Simulation summary

We ran MACE-MPA-0+D3(BJ) (machine-learned potential) on anatase HfO2 and found that its volume is 14.1 Å3/atom. In experiments on HfO2 (P21/c), the volume is 11.53 Å³/atom (diffraction). When orthorhombic W3GeSi5 (#42) is calculated with PET-OMat-S (machine-learned potential), the ΔEf is -0.25 eV per atom. We ran PET-OMAD-S (machine-learned potential) on indium substituting for tin in monoclinic SnPtTe4 (#10) (1 in every 4 substituted) (remark: doubtful: it includes the strain energy of another functional's geometry) and found that its substitution energy is -0.07 eV. When the (11-20) surface plane of trigonal PbSnBi2 (#156) (5.1 Å slab) is calculated with PBE (remark: doubtful), the density of electronic states g(E) within roughly 0.2 eV on either side of the Fermi level is 0.337 states/eV per atom. We ran MACE-MPA-0 (machine-learned potential) on triclinic ReSb4 (#2) and found that its ΔEf is 0.22 eV per atom. We ran r2SCAN on a neutral Cu-on-In antisite in delafossite CuInO2 (R-3m) (28-atom cell) and found that its avg. 1NN radial relaxation around the defect (+ outward, − inward) is -0.083 Å and its greatest distance moved by any host atom is 0.097 Å. When a nanosheet of monoclinic WMoSSe3 (#8) (1 monolayer) is calculated with PBE+D3(BJ) (remark: doubtful), the CBM effective mass is 0.51 m0. We ran PBEsol on the (010) surface plane of β-Ag2Te (#14) (6.6 Å slab) and found that its theoretical band gap Eg is 0.48 eV. Measurements on bulk Ag2Te (P21/c) find a band gap of 0.06 eV. We ran PBE on bismuth substituting for silicon in trigonal VSi2 (#151) (1 in every 18 substituted) and found that its density of electronic states g(E) within roughly 0.4 eV on either side of the Fermi level is 0.485 states/eV per atom. We ran PBE on a neutral zirconium self-interstitial in monoclinic ZrS2 (#14) (supercell size: 24 atoms, chemical potential limit: S-rich) (remark: doubtful: it includes the strain energy of another functional's geometry) and found that its defect formation energy is 3.56 eV. When Sn2Si3Ge5 (Cm) is calculated with GFN1-xTB (tight binding), the volume is 24.8 Å3/atom. When orthorhombic CoNiB (#46) is calculated with r2SCAN, the a-axis lattice constant is 4.177 Å, the b is 4.967 Å and the lattice parameter c is 4.967 Å.